Computed values

At the DFT (PBEsol) level, the (010) ordered Mg0.5Cd0.5S surface (Pmc2_1) (14.1 Å slab) shows an ionization energy of 6.4 eV.
At the SG4 level, an atomically thin sheet of Br2Cd shows an electron affinity of 3.7 eV.
At the r2SCAN meta-GGA level, the (10-10) CaCu2Si surface (P6_3/mmc) (10.5 Å slab) shows a work function of 3.5 eV.
At the r2SCAN meta-GGA level, neutral Al on the La site (Al_La) (site 1 of 5) in AlLa14Y (P4/mmm) (32 atoms per supercell) shows a mean outward shift of the defect site's first shell of neighbours of -0.160 Å and a largest shift of a host atom of 0.219 Å.
According to rVV10, Sb substituting for Se (next to 4 Hg) in Mg3Hg2Se5 (I-4m2) (1 in 25) (remark: doubtful: it includes the strain energy of another functional's geometry) has a substitution energy of 1.2 eV.
At the HSEsol level, the (010) GaN6Sc5 surface (C2/m) (4.7 Å slab) shows a calculated band gap of 0.4 eV.
At the DFT (PBEsol) level, a substitutional P impurity at the Si site (P_Si) (site 2 of 2) in AsAuSi (P1) (substituted fraction x = 1/12) shows a calculated widest gap near the Fermi level of 0.349 eV and a calculated gap between filled and empty levels of 0.000 eV.
At the r²SCAN+rVV10+SOC level, a substitutional W impurity at the Sn site (W_Sn) in L12 Pt3Sn (substituted fraction x = 1/8) (remark: doubtful) shows a substitution energy of 1.1 eV.
According to HSE06+D3(BJ), an atomically thin sheet of ordered In0.625Ga0.375Te0.5Se0.5 (Cm) (thickness 1 layer) has a calculated band gap of 1.6 eV.
At the HISS level, an atomically thin sheet of In6S2Se3Te (Cm) (2 monolayers) (remark: doubtful) shows an electron affinity of 4.1 eV.
According to optB86b-vdW, YNiAl5 (P4/mmm) has a density of states within about 0.4 eV of the Fermi level of 0.336 states/eV per atom.
According to HSE06 hybrid DFT, a neutral Zn-on-Sc antisite in Sr2ScPt4Zn3 (P-4m2) (40-atom cell, from the pure elements) (remark: doubtful: it includes the strain energy of another functional's geometry) has a defect formation energy of 0.8 eV.
At the HSE06+D3(BJ) level, a sheet of PtTe2 (P63mc) (2 layers) (remark: doubtful) shows a calculated smallest direct gap of 1.140 eV. As measured, PtTe2 (layered 1T, P-3m1) has a band gap of 0.5 eV (monolayer, scanning tunneling spectroscopy).
At the PET-OMat-S (machine-learned potential) level, the (100) orthorhombic NiO3Y perovskite surface (11.0 Å slab) shows a surface energy of 1.2 J/m2.
According to HSE06 hybrid DFT, AsLu6S4 (Cmcm) has a volume of 21 Å³/atom.
According to TASK, an atomically thin sheet of Se4Te2Zr3 has an electron affinity of 4.7 eV.